DFT results

BIBO (BiB<sub>3</sub>O<sub>6</sub>) / r²SCAN / B<sub>0</sub> 52 GPa [experimental value: bulk modulus 38 GPa (high-pressure powder XRD)]
BaTl<sub>4</sub>I<sub>6</sub> (space group #139) / r2SCAN+rVV10 / B<sub>0</sub> 21 GPa
TbK<sub>2</sub>RbCl<sub>6</sub> (space group #146) / r²SCAN / B<sub>0</sub> 16 GPa
BiPbAu (space group #216) / r²SCAN / B<sub>0</sub> 63 GPa
ScF<sub>3</sub> (space group #62) / r²SCAN / B<sub>0</sub> 94 GPa [experimental value: ScF3 (Pm-3m): bulk modulus 60 GPa (powder, high-pressure diffraction in silicone oil)]
NiTaSi (space group #62) / r²SCAN / B<sub>0</sub> 238 GPa
SrCs<sub>2</sub>H<sub>4</sub> (space group #139) / r2SCAN+rVV10 / B<sub>0</sub> 16 GPa
cubic perovskite PbGeO<sub>3</sub> / r²SCAN / B<sub>0</sub> 193 GPa [experimental value: bulk modulus 196 GPa (powder, Birch-Murnaghan fit to diamond-anvil-cell P-V data)]
Al<sub>2</sub>Pd<sub>5</sub>Pr (space group #139) / r²SCAN / B<sub>0</sub> 137 GPa
γ-LiBO<sub>2</sub> / r²SCAN / B<sub>0</sub> 172 GPa
TaAgNa<sub>2</sub>O<sub>4</sub> (space group #13) / r²SCAN / B<sub>0</sub> 75 GPa
BiHo<sub>6</sub>SbO<sub>6</sub> (space group #8) / r²SCAN / B<sub>0</sub> 111 GPa